PBEsol ΔSCF, scaled to measurement predicts that GdScO3 (Pnma) has an estimated energy of Ce³⁺'s lowest 4f-5d absorption of 3.54 eV.

r2SCAN+U ΔSCF, scaled to measurement predicts that Lu(SeO3)F (P21/c) has an estimated energy of Ce³⁺'s lowest 4f-5d absorption of 3.89 eV.

PBEsol ΔSCF, scaled to measurement gives YS2 (C2/m) an estimated energy of Ce³⁺'s lowest 4f-5d absorption of 2.70 eV.

r2SCAN+U ΔSCF, scaled to measurement predicts that La2Mg2GeO7 (P-421m) has an estimated energy of Ce³⁺'s lowest 4f-5d absorption of 3.34 eV.

r2SCAN+U ΔSCF, scaled to measurement predicts that CaMg2P2 (P-3m1) has an estimated energy of Ce³⁺'s lowest 4f-5d absorption of 2.04 eV.

r2SCAN+U ΔSCF, scaled to measurement predicts that BaMg2Ga2N4 (Cm) has an estimated energy of Ce³⁺'s lowest 4f-5d absorption of 2.35 eV.

PBEsol ΔSCF, scaled to measurement predicts that SrSCl (Immm) has an estimated energy of Ce³⁺'s lowest 4f-5d absorption of 2.97 eV.

r2SCAN+U ΔSCF, scaled to measurement predicts that RbBaPO4 (Pnma) has an estimated energy of Ce³⁺'s lowest 4f-5d absorption of 4.18 eV.

r2SCAN+U ΔSCF, scaled to measurement gives LaOBr (P4/nmm) an estimated energy of Ce³⁺'s lowest 4f-5d absorption of 3.40 eV.

PBEsol ΔSCF, scaled to measurement predicts that M-type LuTaO4 has an estimated energy of Ce³⁺'s lowest 4f-5d absorption of 3.06 eV.

PBEsol ΔSCF, scaled to measurement gives Rb2CaH4 (I4/mmm) an estimated energy of Ce³⁺'s lowest 4f-5d absorption of 2.32 eV.

r2SCAN+U ΔSCF, scaled to measurement gives Y2Si3O3N4 melilite an estimated energy of Ce³⁺'s lowest 4f-5d absorption of 2.81 eV.